{"compound": "Ra2PmSbO6", "space_group": "Fm-3m", "method": "DFT-r2SCAN", "cell volume per atom [Å³ per atom]": 16.1}
{"compound": "hexagonal K3Mo2Cl9", "space_group": "P63/m", "method": "r²SCAN+U+rVV10", "cell volume per atom [Å³ per atom]": 26.5, "experiment": "volume = 25.91 Å³/atom (diffraction)"}
{"compound": "orthorhombic Mg2MnO3", "space_group": "Immm", "method": "r²SCAN+U", "cell volume per atom [Å³ per atom]": 9.9}
{"compound": "orthorhombic ZrNb2P", "space_group": "Cmcm", "method": "DFT-r2SCAN", "cell volume per atom [Å³ per atom]": 17.7}